Sn2GeC (P-4m2) | SevenNet-0 (machine-learned potential) (remark: doubtful: it relaxed to a cell whose proportions differ from the given one's by over 8%) | volume per atom 22 A^3/atom
orthorhombic H1 O2 V1 (Cmcm) | PET-OMat-S (machine-learned potential) | volume per atom 9 A^3/atom
monoclinic Cd1 Mn1 S2 (Cm) | DFT (PBEsol) | distance from cadmium to the closest atom in its first coordination shell 2.522 Å | maximum first-shell Cd–neighbour separation r$_{max}$ 2.540 Å
Hf2Ti7 (Amm2), +3% uniaxial strain along [100] | DFT-LDA | volume per atom 17 A^3/atom
w-AlN | PET-MAD-S 1.6 (machine-learned potential) | volume per atom 10 A^3/atom [observed: volume = 10.43 Å³/atom (diffraction)]
cubic ordered Sn$_{0.625}$Si$_{0.375}$ (P$\bar{4}$3m) | DFT-LDA (remark: without LO-TO splitting) | highest phonon wavenumber at q = 0 (without LO–TO splitting) 342 cm-1
CdSn3O4, sheet, +1% uniaxial strain in its plane, at right angles to a shortest lattice vector | DFT (PBEsol) (remark: doubtful) | ionization potential (IP) 4.5 eV
rhombohedral Al4 Ni1 Rh1 Ru2 (R$\bar{3}$m), -3% uniaxial strain along [0001], other dimensions held | SCAN | average DOS within approximately ±0.2 eV of the Fermi level 0.171 states/eV per atom
super-Cmcm InSb, +0.8% uniaxial strain along [001] | DFT (PBE) | average DOS within approximately ±0.4 eV of the Fermi level 0.371 states/eV per atom
Heusler LuCu$_{2}$In, +2.25% shear strain between [110] and [001] | DFT (PBE) | average DOS within approximately ±0.2 eV of the Fermi level 0.321 states/eV per atom | average electron speed at the Fermi level 7.208 10⁵ m/s
rhombohedral Fe1 Li2 Mn3 O8 (R3m) | vdW-DF-cx | calculated energy gap 0.0 eV
tetragonal Ni2 Pd1 (I4/mmm), no spin | DFT (PBE) | calculated energy gap 0.0 eV
TiCo2Al (P4/mmm), +1% biaxial strain in the (110) plane | EAM (force field) | energy relative to the unstrained structure -0.694 meV/atom | mean in-plane stress (negative in compression) -0.681 GPa
rhombohedral Sb2 Sn1 Te4 (R$\bar{3}$m), -2.4% uniaxial strain along [11-20] | rev-vdW-DF2 | c-axis length 41.95 Å | volumetric mass density 6.395 g/cm^3 | average nearest-neighbor distance ⟨d$_{NN}$⟩ 3.069 Å | distance from tellurium to the closest atom in its first coordination shell 3.013 Å | maximum first-shell Te–neighbour separation r$_{max}$ 3.197 Å | average strain perpendicular to the loading direction 0.772 % [observed: unstrained Sb2 Sn1 Te4 (hR7, R-3m): a = 4.31, c = 41.7 Å (electron diffraction); unstrained Sb2 Sn1 Te4 (trigonal, R-3m): density = 6.493 g/cm³ (calculated from lattice parameters)]
cubic La1 Te1 (Fm$\bar{3}$m), on the lattice of InTe | DFT (PBE) | average DOS within approximately ±0.2 eV of the Fermi level 0.626 states/eV per atom | average electron speed at the Fermi level 7.027 10⁵ m/s | free-carrier plasma energy averaged over all directions 5.271 eV | directionally averaged resistivity–mean free path product 13.14 10⁻¹⁶ Ω m²
orthorhombic Co1 Ni2 Si6 (Immm) | DFT (PBEsol) | formation enthalpy -0.5 eV per atom